N12-SX predicts that Zn3CdO4 (P-4m2) has a theoretical smallest direct gap of 1.903 eV. In the lab, Zn3CdO4 (alloy, P63mc) shows a band gap of 2.46 eV (film, near-band-edge luminescence).